Computed values

According to r2SCAN meta-GGA, Ni5 Pd1 (P-62m) has a cell volume per atom of 11 Å³/atom.

At the HSE12 level, B1 TaC (ε_biax = -1.2% in the (111) plane) shows a cell volume per atom of 11 Å³/atom. In experiments on unstrained TaC (Fm-3m), the volume is 11.04 Å³/atom (diffraction).

At the r2SCAN meta-GGA level, Cd3 Hg2 Te6 Zn1 (Cm) (ε_biax = +1.5% in the (001) plane) shows a cell volume per atom of 35 Å³/atom.

According to WC, Ag3Sn (Fm-3m) has a cell volume per atom of 18 Å³/atom. As measured, Ag3Sn (Pmmn) has a volume of 18.49 Å³/atom (diffraction).

According to WC, ordered Hg0.4Zn0.6Te (R3m) has a cell volume per atom of 31 Å³/atom.

According to r2SCAN meta-GGA, In2 O6 Sr3 (I4/mmm) (ε_biax = -1.5% in the (001) plane) has a cell volume per atom of 16 Å³/atom.

At the DFT (PBEsol) level, Cr1 Ta11 (Cmmm) (ε_biax = +0.8% in the (001) plane) shows a cell volume per atom of 17 Å³/atom.

According to r2SCAN meta-GGA, C1 N1 V1 W1 (P3m1) (-0.8% [1-100] uniaxial strain) has a cell volume per atom of 10 Å³/atom.

At the DFT-LDA level, CsCrTe2 (R3m) (at 1 GPa) shows a cell volume per atom of 29 Å³/atom.

At the DFT (PBEsol) level, As2 Sr3 (Fdd2) shows a cell volume per atom of 36 Å³/atom.

At the DFT (PBEsol) level, Lu2 Si2 Zn1 (Immm) shows a cell volume per atom of 18 Å³/atom.

At the mBEEF level, Cd3HgTe4 (Amm2) shows a cell volume per atom of 35 Å³/atom.

At the HSE06 hybrid DFT level, Cu2 S4 Sn1 Zn1 (I-4) shows a cell volume per atom of 20 Å³/atom. In experiments on it, the volume is 20.02 Å³/atom (293 K, diffraction).

According to rev-vdW-DF2, Al2 Cd2 Se3 Te2 (P-3m1) (ε_biax = +3% in the (0001) plane) has a cell volume per atom of 29 Å³/atom.

According to MACE-MPA-0 (machine-learned potential), Ba2CuCd4Al3 (P-4m2) has a cell volume per atom of 26 Å³/atom.

According to PET-OMat-S+D3(BJ) (machine-learned potential), C1 Cl1 N1 (I4mm) (external pressure of 6 GPa) has a cell volume per atom of 17 Å³/atom. Experiment gives C1 Cl1 N1 (Pmmn) at ambient pressure a volume of 21.63 Å³/atom (diffraction).